At the r2SCAN+rVV10 level, a two-dimensional crystal of rhombohedral MgBi2Te4 in R-3m (number of layers: 2) shows a calculated lowest direct bandgap of 1.139 eV.
At the r2SCAN meta-GGA level, monoclinic BaMoO4 (barium molybdate(VI)) in P21/m shows a V/N of 17.3 Å^3/atom. In experiments on BaMoO4 (I41/a), the volume is 16.67 Å³/atom (298 K, diffraction).
At the HSE06 hybrid DFT level, tetragonal ordered YAs0.2Sb0.8 in I4/mmm shows a calculated bandgap of 0.00 eV.
At the r2SCAN meta-GGA level, the (010) orthorhombic Hg3STe2 surface in Imm2 (thickness t = 6.7 Å) shows an E_vac − E_CBM of 4.20 eV.
According to vdW-DF-cx, the (110) cubic TiVRuSn surface in F-43m (thickness t = 4.4 Å) (remark: doubtful: it includes the strain energy of another functional's geometry) has an E_surf of 2.09 J/m².
According to MACE-MPA-0 (machine-learned potential), SrLaSi4 in I-4m2 has a lowest optical phonon frequency at Γ (imaginary shown as negative) of 102.1 cm⁻¹.
At the TM level, the (110) orthorhombic Ti3S surface in Cmcm (thickness t = 9.4 Å) (remark: doubtful: it includes the strain energy of another functional's geometry) shows an E_surf of 2.43 J/m².
At the GGA-PBEsol level, La at the Ba position (12-fold site) in trigonal Ba3Mg2Cu2Sb4 in P-3m1 (site fraction 1/12) (remark: doubtful) shows a total magnetic moment per cell of 0.318 Bohr magnetons and a maximum atom-resolved spin moment of 0.049 Bohr magnetons.
At the PET-MAD-S 1.6 (machine-learned potential) level, a (010) slab of orthorhombic TlF3 (thallic fluoride) in Pnma (thickness t = 7.1 Å) shows an E_surf of 0.31 J/m².
At the HSE06 hybrid DFT level, the (10-10) rhombohedral Ti3W3Al2 surface in R32 (thickness t = 4.1 Å) (remark: doubtful: it includes the strain energy of another functional's geometry) shows an E_surf of 2.29 J/m².
According to GGA-PBEsol, a (110) slab of cubic LuPo (lutetium polonide) in Fm-3m (thickness t = 10.9 Å) has an E_surf of 0.62 J/m².
At the r2SCAN meta-GGA level, InAl3Sb4 in R3m shows an E_f of -0.24 eV atom⁻¹.